Simulation summary

crystal	space group	case	theory	calculated band gap [eV]	experiment
tetragonal Al3Cu4	No. 139	uniaxial [001] strain of -0.5%	r2SCAN	0.00	unstrained Al3Cu4 (monoclinic): band gap = 0 eV (metallic, no gap)
α-germanium monosulfide	-	shear strain of +1.8% between the [100] and [010] directions	HSE06	1.72	unstrained GeS (orthorhombic, Pnma): band gap = 1.65 eV (direct)
tetragonal ScAgCu2F8	No. 82	-	LDA	0.00	-
orthorhombic VMoPt14	No. 44	-	HSE06	0.00	-
hexagonal SrMg5	No. 191	-	BLYP	0.00	-
cubic perovskite LaCuO3	-	-	HSE06	0.00	-
Cd5Be3S7Te	Cm	-3% uniaxial strain along [010]	r2SCAN	1.63	-
trigonal AuBiCo6In4	No. 156	-	vdW-DF2	0.00	-
Cd4GeSiO8	P2/m	+1.6% biaxial strain in the (010) plane	GW (G₀W₀@PBE)	1.51	-
LaPtGeN	P4/nmm	-	r2SCAN	0.00	-
trigonal CaPdPO6	No. 149	biaxially strained by -2.4% in the (0001) plane	HISS	0.00	-
tetragonal CoCuAl	No. 107	-	PBEsol+DMFT	0.00	-
Sr2CoZnO2Te2	P3m1	-	LDA	0.00	-
rhombohedral tungsten disulfide	-	-	M06-2X	3.70	optical gap = 2.07 eV (3R)
InGaAl3Sb5	R3m	-1.5% biaxial strain in the (0001) plane	HSE06	1.05	-
monoclinic BiAlO3	No. 11	-	PBEsol	2.60	-
Cu4AlInS6	Cm	+2% uniaxial strain along [001]	HISS	0.00	-
trigonal Hf3Ta2WN6	No. 156	uniaxial [11-20] strain of +3%	WC	0.00	-
Ba2FePbO6	P4/mmm	-	r2SCAN	0.00	-
tetragonal BaYAlO4	No. 107	-	LDA+U+SOC	2.94	-
Al6PAs5	R3	on the lattice of Ga6PAs5	BLYP	1.98	-
monoclinic Ba3Bi2As4	No. 15	-	r2SCAN	0.61	-
3R-silver indium oxide	-	-	HSE06	1.62	optical gap = 2.1 eV (from a Tauc plot, at an unstated temperature, by diffuse reflectance, on a powder)
orthorhombic Ta6NbWC4N4	No. 42	+2% strain along the [010] axis, no transverse cell relaxation	HSE12	0.00	-